First-principles data

Compound; Space group; Case; expt.; Functional; Remark; Calculated Eg (direct) [eV]
alpha-cristobalite GeO2; P41212; (001) surface, 5.5 Å film; bulk GeO2 (rutile, P42/mnm): band gap 4.68 eV (10 K, optical absorption); LAK; -; 2.638
Cu2SnS3 (010); Cc; film 11.6 angstroms in thickness; -; HSEsol; doubtful: the cells may differ in a second way, such as a distortion that only some of them made, so their differences needn't come from the stated change; 0.364
SnMgO2; P21/m; -; -; HSE06@PBE; -; 3.204
ordered AlP0.5Sb0.5 (11-20); R3m; film 10.3 angstroms in thickness; -; HSE; -; 1.412
NbMo2ReS8; Pm; nanosheet, 1-layer; -; rev-vdW-DF2; -; 1.244
3R-MoS2; R3m; -; -; non-SCC DFTB+LJ (tight binding); -; 2.098
ordered SnSe1.25S0.75; Cm; -; -; DFT-LDA; -; 0.854
α-cristobalite-like CO2; P41212; (001) surface, 12.7 Å film; -; BLYP; -; 5.769
AlN (10-10); -; film 5.4 angstroms in thickness; bulk AlN (wurtzite, P63mc): band gap 6.2 eV (298 K); HSE06@PBE; -; 3.904
Mo2S3Se; P21/m; sheet, 2 layers; -; HSE06@PBE; -; 2.069
Si2CN4 (100); Aea2; film 13.8 angstroms in thickness; -; GGA-PBE; -; 3.793
Li3Ga2AlO6 (010); C2/m; film 13.0 angstroms in thickness; -; HSE06@PBE; -; 4.434